First-principles data

## YTiGe (P4/nmm)
PET-OMat-S (machine-learned potential) results
volume: 21.1 Å³/atom
expt.: volume 20.85 Å³/atom (diffraction)

## YLaAl₂Si₂ (P3̄m1)
PET-OMAD-S (machine-learned potential) results
frequency of the lowest Γ-point optical mode (negative values denote imaginary frequencies): 119.3 cm^-1

## MgZnSn2O6 (Imm2)
r2SCAN+D3(BJ) results
remark: doubtful: it includes the strain energy of another functional's geometry
formation energy from the elements: -1.79 eV per atom

## Fe₂Ni (Fd3̄m)
HSE06 results
remark: doubtful
frequency of the lowest Γ-point optical mode (negative values denote imaginary frequencies): -217.5 cm^-1

## MgYZnGe2 (P3m1)
HSE06 results
frequency of the lowest Γ-point optical mode (negative values denote imaginary frequencies): 90.38 cm^-1

## RhAsSe (P2₁3), at 10 GPa
HSE06 results
calculated direct gap Eg,dir: 2.086 eV

## ZnLaPt₂Al₂ (P3̄m1)
GGA-PBEsol results
average DOS within approximately ±0.2 eV of the Fermi level: 0.499 states/eV per atom
G_Hill: 32.71 GPa
E_VRH: 89.48 GPa
C11: 191.7 GPa
C12: 116.4 GPa
C13: 78.09 GPa

## AuInSb₂ (P4mm)
r²SCAN results
formation energy from the elements: 0.18 eV per atom

## VPt₂Se₄Te₂ (C2/m)
r2SCAN+rVV10 results
frequency of the lowest Γ-point optical mode (negative values denote imaginary frequencies): -63.03 cm^-1

## NiAl₄ (R3̄m)
BEEF-vdW results
average DOS within approximately ±0.2 eV of the Fermi level: 0.436 states/eV per atom
Drude plasma energy ħω_p averaged over directions: 7.652 eV
Drude ħω_p (ab-plane component): 7.357 eV
Drude plasma energy ħω_p along the c axis: 8.212 eV
⟨ρλ⟩ (orientational average): 8.510 10⁻¹⁶ Ω m²
basal-plane ρλ: 9.174 10⁻¹⁶ Ω m²

## VRuCo2 (P4/mmm)
HSE12s results
C13: 196.6 GPa
C33: 421.2 GPa
C44: 197.8 GPa
ν_VRH: 0.269
polycrystalline P-wave velocity: 7.034 km/s
transverse sound velocity vt of the polycrystalline aggregate: 3.954 km/s

## InNiSb (F-43m)
PET-OMAD-S (machine-learned potential) results
G_Hill: 28.54 GPa
E_VRH: 77.38 GPa
C11: 146.4 GPa
C12: 60.83 GPa
C44: 21.65 GPa
ν_VRH: 0.356